compound & space group & theory & heat of formation [eV atom⁻¹] & lab value \\
\hline
rock-salt lithium chloride & - & optB86b-vdW & -2.03 & formation enthalpy = -2.117 eV/atom (compiled standard enthalpy) \\
SrHI3O9 & P21/c, no. 14 & r2SCAN+rVV10 & -0.97 & - \\